Calculated properties

According to r2SCAN meta-GGA, FrCs<sub>3</sub>Cl<sub>4</sub> [Cmmm, #65] (remark: doubtful) has a hole conductivity effective mass (directional harmonic mean) of 1.877 m_0.
According to MACE-MPA-0 (machine-learned potential), Ni<sub>7</sub>Ge [Fm-3m, #225] has a minimum optical phonon frequency ω<sub>min</sub> at the Γ point (imaginary modes negative) of 104.7 cm⁻¹.
At the DD-r²SCANH level, IBr [P2<sub>1</sub>/c, #14] (at 3 GPa) shows a computed VBM–CBM gap of 1.7 eV.
At the DFT-LDA level, MgTl<sub>2</sub>Se<sub>4</sub> [R-3m, #166] shows an average volume per atom of 27 Å3/atom.
At the DFT (PBEsol) level, AuZn<sub>3</sub> [P6<sub>3</sub>/mmc, #194] shows an average DOS within approximately ±0.2 eV of the Fermi level of 0.223 states/eV per atom.
At the DFT (PBEsol) level, AgTlTe [P4/nmm, #129] shows an average electron effective mass of 0.14 m_0.
According to r2SCAN meta-GGA, half-Heusler HfIrSb has an average volume per atom of 21 Å3/atom.
At the HSE06 hybrid DFT level, CdSrICl<sub>3</sub> [R3m, #160] shows a computed E<sub>g</sub>^dir of 2.797 eV.
At the LC-ωPBE level, Hf<sub>2</sub>N<sub>2</sub>S [Immm, #71] shows a computed VBM–CBM gap of 8.3 eV.
At the r2SCAN meta-GGA level, γ-P<sub>3</sub>N<sub>5</sub> [Imm2, #44] (at 4 GPa) shows an average volume per atom of 9 Å3/atom. Experimentally, P3N5 (Imm2) at ambient pressure has a volume of 9.25 Å³/atom (diffraction).
According to HSE06+D3(BJ), Bi<sub>2</sub>P<sub>2</sub>Te<sub>4</sub>IBr<sub>3</sub> [Cm, #8] has an average volume per atom of 30 Å3/atom.
According to r²SCAN+SOC, Pd<sub>2</sub>CuSn [I4/mmm, #139] (-1.5% (010) biaxial strain) has an average volume per atom of 15 Å3/atom.
According to DFT-LDA, LaInCN<sub>2</sub>O<sub>2</sub> [P3m1, #156] has a mean high-frequency relative permittivity of 4.852, a directionally averaged long-wavelength refractive index of 2.203 and a refractive index difference n<sub>e</sub> − n<sub>o</sub> of 0.367.
According to DD-r²SCANH, MgCN2 [R-3m] has a computed E<sub>g</sub>^dir of 7.270 eV.
At the r²SCAN+rVV10 level, Ga<sub>3</sub>AlP<sub>2</sub>Sb<sub>2</sub> [Cmm2, #35] (+4.5% strain along [001], no Poisson relaxation) shows a strain energy per atom of 16.14 meV atom⁻¹ and a uniaxial stress (+ tensile, − compressive) of 4.683 GPa.
According to TASK, RbAlPH [P63mc] (+3% biaxial strain in the (0001) plane) has a computed VBM–CBM gap of 3.3 eV.
At the HISS+SOC level, Cu<sub>2</sub>CdTiS<sub>2</sub>Se<sub>2</sub> [C2, #5] shows an average electron effective mass of 0.85 m_0.
At the r²SCAN+rVV10 level, MnPdNi<sub>10</sub> [C2/m, #12] shows an average volume per atom of 11 Å3/atom.
At the PET-OMat-S (machine-learned potential) level, BeZnGe<sub>2</sub>N<sub>4</sub> [I-4, #82] shows an average volume per atom of 11 Å3/atom.
According to HSE12s+SOC, Ge<sub>3</sub>Si<sub>4</sub>C<sub>7</sub> [R3m, #160] has a computed VBM–CBM gap of 2.7 eV.
According to HSE06+D3(BJ), CdI2-type SiS<sub>2</sub> (at 4.5 GPa) has a computed VBM–CBM gap of 2.0 eV.
At the DFT (PBEsol) level, La<sub>2</sub>SeSCl<sub>2</sub> [Pmn2<sub>1</sub>, #31] shows an average volume per atom of 24 Å3/atom.
According to DFT (PBEsol), Sr2AuP [Fm-3m] (remark: doubtful) has a mean high-frequency relative permittivity of 22.90, an orientation-averaged phonon thermal conductivity at 300 K of 1.425 W/(m·K), a directionally averaged lattice thermal conductivity at 300 K without isotope scattering of 1.427 W/(m·K) and a directionally averaged long-wavelength refractive index of 4.785.
At the TPSS level, Ti<sub>6</sub>HfAl [P-6m2, #187] shows an average DOS within approximately ±0.4 eV of the Fermi level of 1.112 states/eV per atom.
According to r2SCAN meta-GGA, Cs<sub>3</sub>CuF<sub>6</sub> [P-1, #2] (remark: doubtful) has a hole conductivity effective mass (directional harmonic mean) of 1.866 m_0.
According to OFR2, rock-salt CaTe [Fm-3m, #225] (+4.5% (110) biaxial strain) has a strain energy per atom of 29.34 meV atom⁻¹ and a mean in-plane normal stress in the tension-positive convention of 3.288 GPa.
According to HSE06 hybrid DFT, TaAg<sub>2</sub>In [P2/m, #10] has a ΔE<sub>f</sub> of 0.3 eV atom⁻¹.
At the DFT (PBEsol) level, CdZn<sub>6</sub>S<sub>7</sub> [R3m, #160] (+1.8% [11-20]/[0001] shear strain) shows a minimum optical phonon frequency ω<sub>min</sub> at the Γ point (imaginary modes negative) of 31.38 cm⁻¹.
According to LAK, BaLaZn<sub>2</sub>Si<sub>2</sub> [P-3m1, #164] has an average DOS within approximately ±0.2 eV of the Fermi level of 0.534 states/eV per atom.
According to SevenNet-0 (machine-learned potential), Cs<sub>2</sub>LiCdF<sub>6</sub> [I4/mmm, #139] has an average volume per atom of 18 Å3/atom.
According to HSE06 hybrid DFT, MgLuY [I4mm, #107] has a computed VBM–CBM gap of 0.0 eV.
According to PET-OMat-S (machine-learned potential), Zr2ZnN [R-3m] has a bulk elastic modulus of 117 GPa.